- In5N2PAs2 (R3m), (11-20) surface, 7.9 Å film: r2SCAN calculated energy band gap 0.8 eV
- PdTl2Br2Cl4 (I4/mmm): HSE06 calculated energy band gap 1.4 eV
- NaF3 (R-3m), (11-20) surface, 3.7 Å film: HSE06 calculated energy band gap 4.8 eV
- Ga5P2Sb3 (Imm2), (100) surface, 8.3 Å film: PBEsol+D3(BJ) calculated energy band gap 0.9 eV [measured: GaP0.40Sb0.60 (alloy, zinc blende, F-43m): band gap 1.04 eV (film, 300 K, spectroscopic ellipsometry)]
- MgCd2HgTe4, (11-20) film, about 9 Å thick: HSE06 calculated energy band gap 2.1 eV
- Au2 Ga4 Sr3 (C2/m), (010) face, t_film = 9.0 Å: HSE06 calculated energy band gap 0.0 eV
- Cd2 S2 Te1 Zn1 (Imm2): LDA calculated energy band gap 0.3 eV
- Al3 Nb1 Ru6 Ti2 (P-3m1), (10-10) face, t_film = 7.4 Å: HSE06 calculated energy band gap 0.0 eV
- Fe2RuB3 (R32): HSE06 calculated energy band gap 0.0 eV
- Cd1 S1 (P4_2/mnm), (100) face, t_film = 10.6 Å: BEEF-vdW calculated energy band gap 1.6 eV [measured: bulk Cd1 S1 (wurtzite, zincblende): band gap 2.42 eV (300 K, direct)]
- In3 Sn1 (Pm-3m), (111) face, t_film = 10.8 Å: r2SCAN+SOC calculated energy band gap 0.0 eV [measured: bulk In3 Sn1 (I4/mmm): band gap 0 eV (a metal, no gap)]
- Fe3 Ni5 (Cmmm): LDA calculated energy band gap 0.0 eV
- Ga1 In1 Se2 Te2 Zn1 (C2): HSE06 calculated energy band gap 1.7 eV
- C3 Mo2 Ta2 (C2/m): OFR2 calculated energy band gap 0.0 eV
- Ca1 N2 Ta1 (R-3m), (10-10) face, t_film = 9.1 Å: HSE06 calculated energy band gap 0.0 eV
- BaIr2 (P4332), (001) surface, 10.0 Å film: r2SCAN+SOC calculated energy band gap 0.0 eV
- RbLiZnO2 (C2/m): HSE06 calculated energy band gap 3.8 eV
- B1 N2 Sc1 (P3m1), (11-20) face, t_film = 6.1 Å: GW (G0W0 from r2SCAN) calculated energy band gap 2.4 eV
- Co1 Rh2 S1 Se3 (R-3m): r2SCAN calculated energy band gap 0.0 eV
- O5 Pd1 Ra1 Sr2 (Immm): r2SCAN calculated energy band gap 0.0 eV
- MgZn2Te3 (Cc), (010) surface, 13.2 Å film: optPBE-vdW calculated energy band gap 1.8 eV
- Gd1 Pt2 Si2 (P4/nmm), (100) face, t_film = 6.3 Å: HSEsol calculated energy band gap 0.0 eV
- Mn2Pd6Ag (C2/m), (100) surface, 16.4 Å film: r2SCAN (remark: not the ground state) calculated energy band gap 0.0 eV
- Ag2 Cs1 Rb1 S6 (C2): r2SCAN50 calculated energy band gap 4.9 eV